DFT results

With DFT-PBEsol, we obtain for Pb<sub>4</sub>Cd<sub>2</sub>Se<sub>5</sub>Te in P-3m1, no. 164 (remark: without LO-TO splitting) a top optical phonon of 152 cm⁻¹.
With BEEF-vdW, we obtain for Mg2GaSi in C2 a density of states within about 0.4 eV of the Fermi level of 0.223 states/eV per atom.
With rVV10, we obtain for AlFBrI in R3m, no. 160 (remark: doubtful) a hole mass (harmonic mean over directions) of 0.510 m_e.
With DFT-HSE06, we obtain for the Nb-Ti compound NbTi in Cmmm, no. 65 (remark: doubtful: it includes the strain energy of another functional's geometry) an energy of formation of 0.09 eV per atom.
With DFT-r2SCAN, we obtain for the Ir-Ni-Al-In compound Ir<sub>4</sub>Ni<sub>2</sub>AlIn<sub>5</sub> in I4/mmm, no. 139 an energy of formation of -0.24 eV per atom.
With DFT-r2SCAN, we obtain for the tungsten molybdenum nitride W<sub>3</sub>MoN<sub>4</sub> in P3m1, no. 156 a density of states within about 0.2 eV of the Fermi level of 0.619 states/eV per atom.
With OFR2, we obtain for the beryllium zinc cadmium selenide Be<sub>2</sub>ZnCdSe<sub>4</sub> in Pc, no. 7 a hole mass (harmonic mean over directions) of 0.420 m_e.
With DFT-r2SCAN, we obtain for CuGa3Bi2Se2 in P-4m2 a density of 6.582 g/cm³, a mean distance to the nearest neighbour of 2.565 Å, a lattice constant a of 4.273 Å, a lattice constant c of 11.73 Å and a mean distance from the Bi site to its 4 nearest neighbours of 2.696 Å.
Calculations on Cu<sub>2</sub>ZnGeSe<sub>4</sub> in I-4, no. 82 with DFT-r2SCAN yield a hole mass (harmonic mean over directions) of 0.154 m_e and a highest zone-centre vibration of the computed cell of 255.8 cm⁻¹.
With GFN1-xTB (tight binding), we obtain for the Ti-Ir compound TiIr<sub>7</sub> in Fm-3m, no. 225 (remark: without LO-TO splitting) a top optical phonon of 172 cm⁻¹.
With SG4, we obtain for KO in P-6m2 a volume of 18.6 Å³ per atom. In the lab, KO (Cmce) shows a volume of 19.10 Å³/atom (diffraction).
With HISS+SOC, we obtain for Cs<sub>2</sub>Li<sub>2</sub>Cd<sub>2</sub>Se<sub>3</sub>S in C2, no. 5 a calculated smallest direct gap of 3.038 eV.
Calculations on GeSi8C in R3m (+1.5% biaxial strain in the (10-10) plane, other dimensions held) with DFT (LDA) yield a density of states within about 0.2 eV of the Fermi level of 0.069 states/eV per atom.
Calculations on the Ir-Pt compound IrPt<sub>2</sub> in P-3m1, no. 164 with SevenNet-0 (machine-learned potential) yield a volume of 15.3 Å³ per atom.
Calculations on Zn<sub>5</sub>S<sub>4</sub>Se in I-4, no. 82 with DFT (LDA) yield an energy of formation of -0.89 eV per atom.
Calculations on ZrV2N in P4/nmm with WC yield a density of states within about 0.2 eV of the Fermi level of 0.845 states/eV per atom.
With DFT-r2SCAN, we obtain for the beryllium cadmium telluride BeCd<sub>2</sub>Te<sub>3</sub> in Cmc2<sub>1</sub>, no. 36 (same cell size and shape as BeHg<sub>2</sub>Te<sub>3</sub>) a mean distance to the nearest neighbour of 2.581 Å and a mean distance from the Cd site to its 4 nearest neighbours of 2.837 Å.
With DFT-HSE06, we obtain for the Mg-Hf-Zn-Ga compound MgHfZnGa in Pmmm, no. 47 (under biaxial strain of +1.5% in the (010) plane) a lowest optical phonon at the zone centre (negative if imaginary) of 120.0 cm⁻¹.
With DFT-r2SCAN, we obtain for the calcium zirconium lead oxide CaZrPbO<sub>5</sub> in P-1, no. 2 (-1.2% uniaxial deformation along [100]) a volume of 14.1 Å³ per atom.
With GAM, we obtain for delta-GaSe in P6<sub>3</sub>mc, no. 186 a calculated smallest direct gap of 1.113 eV. When GaSe (P63mc) is measured, the band gap is 2.3 eV (film, 3 layers, 77 K, scanning tunnelling spectroscopy).
With DFT-HSE06, we obtain for the silver titanium fluoride Ag<sub>3</sub>TiF<sub>7</sub> in R3m, no. 160 a calculated band gap of 3.38 eV.
Calculations on Al4GaN4As in Imm2 with DFT-PBEsol yield an energy of formation of -0.88 eV per atom.
With PET-MAD-S 1.6 (machine-learned potential), we obtain for InAl2PBi2 in P3m1 (remark: without LO-TO splitting) a top optical phonon of 339 cm⁻¹.
With DFT-PBEsol, we obtain for CaAl<sub>2</sub>B<sub>2</sub>O<sub>7</sub> in R32, no. 155 (remark: doubtful) a hole mass (harmonic mean over directions) of 4.295 m_e.
With DFT (LDA), we obtain for Ba<sub>4</sub>SSe<sub>3</sub> in Cmmm, no. 65 a hole mass (harmonic mean over directions) of 0.481 m_e.
With DFT-r2SCAN, we obtain for the zirconium palladium aluminum silicide Zr<sub>3</sub>PdAl<sub>3</sub>Si<sub>2</sub> in P-62m, no. 189 an energy of formation of -0.78 eV per atom.
With DFT-PBEsol, we obtain for the chromium tantalum carbide Cr<sub>2</sub>Ta<sub>2</sub>C<sub>3</sub> in C2/m, no. 12 (biaxially strained by +3% in the (010) plane, cell otherwise fixed) a lowest optical phonon at the zone centre (negative if imaginary) of 120.7 cm⁻¹.
Calculations on TeSe<sub>2</sub> in C2, no. 5 (-0.8% uniaxial deformation along [010]) with optPBE-vdW (remark: doubtful: it relaxed to a cell whose proportions differ from the given one's by over 8%) yield a calculated smallest direct gap of 0.550 eV.
With DFT-r2SCAN, we obtain for the La-Ag-Zn compound La<sub>4</sub>Ag<sub>3</sub>Zn in P4/mmm, no. 123 (under 8 GPa) a change in volume of -11.14 %.
Calculations on the hafnium tantalum nitride HfTa<sub>2</sub>N in P4/nmm, no. 129 with r2SCAN+SOC yield a density of states within about 0.2 eV of the Fermi level of 0.601 states/eV per atom.
With Stillinger-Weber (force field), we obtain for Cd<sub>3</sub>Hg<sub>2</sub>S<sub>4</sub>Te in Imm2, no. 44 (under 2 GPa) (remark: without LO-TO splitting) a top optical phonon of 384 cm⁻¹.
Calculations on rutile NbO<sub>2</sub> (under 2.5 GPa) with PET-OMat-S (machine-learned potential) yield a lowest optical phonon at the zone centre (negative if imaginary) of 94.57 cm⁻¹.